First-principles data

Task: estimate the r2SCANh result for In6WO12 (R-3).
Answer: static relative permittivity 35.2

In experiments on GaP (F-43m), the static permittivity is 11.1 (zincblende, 300 K).
Q: What does B3LYP give for zinc-blende GaP?
A: The static relative permittivity is 11.5.

Task: estimate the r2SCAN+U, with HSE06's ε∞ result for Fe4O9Ti2 (Cc, no. 9).
Answer: static relative permittivity 24.7

Task: estimate the DFT-r2SCAN result for ThGeO4 (I41/a).
Answer: static relative permittivity 18.8

Experiment gives CrO3Y (Pnma) a static permittivity of 21.7 (polycrystal, impedance spectroscopy).
Task: estimate the r2SCAN+U, with HSE06's ε∞ result for orthorhombic CrO3Y.
Answer: static relative permittivity 15.9

Experiment gives GeO2 (P42/mnm) a static permittivity of 14.5 (single crystal, in the basal plane, infrared reflectance).
Task: estimate the DFT-HSE06 result for rutile GeO2.
Answer: static relative permittivity 12.9

Experimentally, TeZn (F-43m) has a static permittivity of 10.1 (zincblende, single crystal).
Task: estimate the r2SCANh result for TeZn (F-43m, no. 216).
Answer: static relative permittivity 10.1

Task: estimate the DFT-HSE06 result for O7Pt2Y2 (Fd-3m, no. 227).
Answer: static relative permittivity 13.5